Computed values

LiCa2NS (space group P4/mmm) by HSE06 -> calculated bandgap energy 2.11 eV
CsLiCdS2 (space group P3m1) by PET-MAD-S 1.6 (machine-learned potential) -> single-crystal elastic constant C44 21.39 GPa, νH 0.262, longitudinal wave velocity of the polycrystalline aggregate 3.890 km s⁻¹, transverse sound velocity vt of the polycrystalline aggregate 2.210 km s⁻¹, θD from elastic constants 246.5 K
FePdPt2 (space group P4/mmm, no. 123), uniaxial strain ε = -1.5% along [110] by LAK -> DOS near EF (about ±0.2 eV) 0.564 states/eV per atom, largest atomic spin magnetic moment 3.567 Bohr magnetons
Cs2Na3AgF6 (space group C2, no. 5) by PBEsol -> lowest Γ-point phonon frequency excluding acoustic modes (imaginary reported as negative) 46.89 cm-1, average electronic part of the relative permittivity 2.387, directionally averaged long-wavelength refractive index 1.545
PbVAsO6 (space group P312) by PET-OMat-S (machine-learned potential) -> Hill shear modulus 48.49 GPa, Hill Young's modulus EH 126.4 GPa, single-crystal elastic constant C11 230.5 GPa, single-crystal elastic constant C12 109.5 GPa, single-crystal elastic constant C13 57.29 GPa, single-crystal elastic constant C33 123.5 GPa
HfTi2S6 (space group P-31m, no. 162) by LDA (remark: doubtful: it includes the strain energy of another functional's geometry) -> formation energy from the elements -1.52 eV/atom
Ag2ZnSiSeS3 (space group P1, no. 1) by r2SCAN -> me* 0.20 m₀
Mg4GaSn (space group P4/mmm, no. 123) by r2SCAN -> product of resistivity and electron mean free path along the c direction 18.95 10⁻¹⁶ Ω m²
ZnGeN2 (space group R3m, no. 160) by PBEsol (remark: without LO-TO splitting) -> highest-frequency Γ mode without LO–TO splitting 767 cm-1 [observed: ZnGeN2 (Pna21): highest zone-centre phonon 785.9 cm⁻¹ (single crystal, polarized micro-Raman)]
Ti2N2O (space group I4/mmm, no. 139) by r2SCAN -> formation energy from the elements -2.18 eV/atom
Sr2CN2I2 (space group C2/m, no. 12) by HSE06+BSE -> lowest direct exciton binding energy 0.805 eV, refractive index n at 589 nm with electron-hole interaction 2.028
YScN2 (space group Pmmn, no. 59), +1.5% biaxial strain parallel to (001) by r2SCAN -> elastic strain energy 7.238 meV/atom, ⟨σ∥⟩ (tension positive) 6.049 GPa
Y3Zn2Ga (space group P4/mmm, no. 123) by r2SCAN -> product of resistivity and electron mean free path along the c direction 19.57 10⁻¹⁶ Ω m²
Rh2ZnIn (space group P4/mmm) by HSE03 -> lowest Γ-point phonon frequency excluding acoustic modes (imaginary reported as negative) 134.4 cm-1
BeHg3Se2Te2 (space group Pmm2, no. 25) by r2SCAN (remark: without LO-TO splitting) -> highest-frequency Γ mode without LO–TO splitting 426 cm-1
TiPt2S2Se4 (space group P3m1, no. 156) by rVV10 (remark: without LO-TO splitting) -> highest-frequency Γ mode without LO–TO splitting 299 cm-1